Calculated properties

When Co2 Si2 Ti1 in I4/mmm is calculated with AM05, the volume is 12.4 Å³ per atom. When Al1 Li2 Se4 Tl1 in I-4 ((001) in-plane biaxial strain of -1%) is calculated with DFT (PBEsol), the volume is 24.6 Å³ per atom. We ran DFT (r2SCAN) on chalcopyrite CuBSe₂ and found that its volume is 16.9 Å³ per atom. When Ru3 Si2 Ta1 in P4/mmm is calculated with OFR2, the volume is 13.4 Å³ per atom. When Mo3 Ta2 in Fmmm is calculated with rev-vdW-DF2, the volume is 16.5 Å³ per atom. We ran DFT (PBEsol) on O6 Sr1 Ta2 in C2/m and found that its volume is 14.6 Å³ per atom. As measured, O6 Sr1 Ta2 (Pnma) has a volume of 13.12 Å³/atom (diffraction). We ran DFT (PBEsol) on C3 Si7 in I-4m2 and found that its volume is 14.5 Å³ per atom. We ran OFR2 on Sr2CdO3 in Imm2 (+2.4% biaxial strain in the (001) plane) and found that its volume is 16.2 Å³ per atom. We ran DFT (r2SCAN) on Al1 Cu1 Pt1 in P-3m1 and found that its volume is 13.6 Å³ per atom. When Al1 In2 S2 Se2 in C2/m is calculated with hybrid DFT (HSE06), the volume is 22.0 Å³ per atom. We ran DFT (PBEsol) on Ag1 Co3 Mo2 in P-6m2 and found that its volume is 13.0 Å³ per atom. We ran rev-vdW-DF2 on Mg1 Te1 in R-3m ((0001) in-plane biaxial strain of -0.5%) and found that its volume is 32.9 Å³ per atom. In the lab, unstrained Mg1 Te1 (P63mc) shows a volume of 33.00 Å³/atom (diffraction). When Cu7 P1 in Fm-3m is calculated with GFN1-xTB (tight binding), the volume is 13.7 Å³ per atom. When lonsdaleite Si is calculated with DFT (r2SCAN), the volume is 20.2 Å³ per atom. When Si (Fd-3m) is measured, the volume is 20.02 Å³/atom (298 K, diffraction). We ran DFT-LDA on Bi2 Te3 in Pnma and found that its volume is 33.5 Å³ per atom. Experiment gives Bi2 Te3 (R-3m) a volume of 33.95 Å³/atom (diffraction). When ordered In₀.₅Al₀.₅P₀.₇₅Sb₀.₂₅ in Amm2 is calculated with PET-OMat-S (machine-learned potential), the volume is 25.7 Å³ per atom.